wurtzite-stannite copper cadmium germanium sulfide, +1.6% uniaxial strain along [001] / HSE06 / lattice constant a 7.705 Å / lattice constant b 6.555 Å / lattice constant c 6.419 Å / density 4.511 g/cm³ / mean distance to the nearest neighbour 2.296 Å / shortest distance from S to its first shell of neighbours 2.231 Å; vs experiment: Cu2CdGeS4 (Pmn21): a = 7.705 Å (powder X-ray diffraction, on the paper's own axes); unstrained Cu2CdGeS4 (orthorhombic, Pmn21): density = 4.6067 g/cm³ (from X-ray cell)